When GaTe0.5Se0.5 (alloy, monoclinic, C2/m) is measured, the band gap is 1.8 eV (nanostructure, photoluminescence). Within r²SCAN+D4, a free-standing 2D crystal of rhombohedral ordered GaTe0.5Se0.5 (R3m, No. 160) (1L) is found to have a calculated electronic band gap of 1.7 eV. monoclinic MgCd2HgSe4 (Cm, No. 8) was studied in DFT-PBEsol, where its shortest nearest-neighbor distance equals 2.568 angstrom. tetragonal ordered Al0.75Ga0.25Te (I-42m, No. 121) was studied in DFT (LDA), where its ΔE_f equals -0.1 eV atom⁻¹. A free-standing 2D crystal of orthorhombic LaYTe6 (Amm2, No. 38) (thickness of 2 layers) was studied in DFT (LDA), where its mean density of states in a window of roughly ±0.2 eV centred on E_F equals 0.266 states/eV per atom.